Calculated properties

Calculations on 3C-Ag with PBEsol yield an average volume per atom of 16.7 A^3/atom. When it is measured, the volume is 16.87 Å³/atom (diffraction).
Calculations on RbLiO (P63/mmc) with optB88-vdW yield an average volume per atom of 15.8 A^3/atom. Experiment gives RbLiO (Pnma) a volume of 17.11 Å³/atom (diffraction).
With PET-OMat-S (machine-learned potential), we obtain for TaVO5 (P2_1/m) (uniaxial strain ε = -3% along [100]) an average volume per atom of 13.0 A^3/atom. Experiment gives unstrained TaVO5 (Pnma) a volume of 16.19 Å³/atom (diffraction).
With rev-vdW-DF2, we obtain for AlBP2 (C2/m) (-1% uniaxial strain along [010]) an average volume per atom of 15.0 A^3/atom.